Simulation summary

Calculations on cubic MgScCu₄ [#216] (+2% uniaxial strain along [111], other dimensions held) with r2SCAN (remark: without LO-TO splitting) yield a highest Γ-point phonon frequency of 288 cm^-1.

With PBEsol, we obtain for Ca3Zn5O8 [P3m1] (remark: without LO-TO splitting) a highest Γ-point phonon frequency of 602 cm^-1.

Calculations on orthorhombic Sr₂Ru₂NiIrAs₄ [#21] (-1.2% biaxial strain in the (010) plane) with PBEsol (remark: without LO-TO splitting) yield a highest Γ-point phonon frequency of 286 cm^-1.

With r2SCAN+D3(BJ), we obtain for trigonal S (sulfur) [#154] (+1.5% uniaxial strain along [0001]) (remark: without LO-TO splitting) a highest Γ-point phonon frequency of 503 cm^-1. Experiment gives unstrained S (orthorhombic S8, Fddd) a highest zone-centre phonon of 470 cm⁻¹ (powder, Raman).